Computed values

When Ca3CdO4 (space group No. 65) (-0.5% strain applied along the [100] axis) is calculated with r²SCAN, the calculated lowest direct band-gap energy E_dir is 3.447 eV.
We ran HSE06@PBE on SnGeSi4N8 (space group No. 6) (+3% strain applied along the [001] axis) and found that its calculated lowest direct band-gap energy E_dir is 4.071 eV.
We ran r2SCAN+D3(BJ) on ordered GaSe0.25S0.75 (space group No. 156) (biaxial ε∥ = -1.6%, (0001) plane) and found that its calculated lowest direct band-gap energy E_dir is 2.204 eV.
We ran GW (G0W0 from PBE) on ordered CdS0.5Se0.5 (space group No. 115) (under +3.6% shear between [100] and [001]) and found that its calculated lowest direct band-gap energy E_dir is 1.514 eV.
In the lab, CaS (Fm-3m) shows a smallest direct gap of 5.34 eV. When NaCl-type CaS is calculated with PBE0, the calculated lowest direct band-gap energy E_dir is 5.506 eV.
We ran SCAN on SnF4 (space group No. 139) and found that its calculated lowest direct band-gap energy E_dir is 4.223 eV.
We ran HSE06@PBE on GeSiAs2Cl2 (space group No. 5) (+2.25% equibiaxial strain in (001), other strain components zero) and found that its calculated lowest direct band-gap energy E_dir is 1.861 eV.
When MgZnSe2 (space group P63mc) (+2.4% biaxial strain in the (0001) plane) is calculated with GGA-PBE, the calculated lowest direct band-gap energy E_dir is 1.291 eV.
When Pb3HfZr2O9 (space group P4/mmm) (on the lattice of Ba3HfZr2O9) is calculated with GGA-PBE, the calculated lowest direct band-gap energy E_dir is 2.409 eV.
As measured, SbNbO4 (Pna21) has a band gap of 3.1 eV (powder). We ran GW (G0W0 from PBEsol) on SbNbO4 (space group Cmmm) and found that its calculated lowest direct band-gap energy E_dir is 0.862 eV.
Experiment gives unstrained WO3 (P21/c) a smallest direct gap of 3.5 eV (direct optical gap, photoelectrochemical). We ran WC on cubic WO3 (biaxial ε∥ = -3%, (110) plane) and found that its calculated lowest direct band-gap energy E_dir is 1.359 eV.
In experiments on InGaO3 (β-Ga2O3 type, C2/m), the band gap is 3.3 eV (approximate). We ran r2SCAN+rVV10 on InGaO3 (space group No. 148) and found that its calculated lowest direct band-gap energy E_dir is 2.627 eV.
We ran HSE06 on AlBN2 (space group P-6m2) (at 1 GPa) and found that its calculated lowest direct band-gap energy E_dir is 3.551 eV.
When BaZr0.5Sn0.5O3 (alloy, Pm-3m) is measured, the band gap is 4.2 eV (UV-vis diffuse reflectance at room temperature). When Ba2ZrSnO6 (space group No. 225) is calculated with mBJ, the calculated lowest direct band-gap energy E_dir is 5.123 eV.
We ran MS2 on KInP2S7 (space group No. 5) (biaxial ε∥ = -3%, (010) plane) and found that its calculated lowest direct band-gap energy E_dir is 2.658 eV.
When GeZr2O6 (space group C222) is calculated with HSE06@PBE, the calculated lowest direct band-gap energy E_dir is 6.346 eV.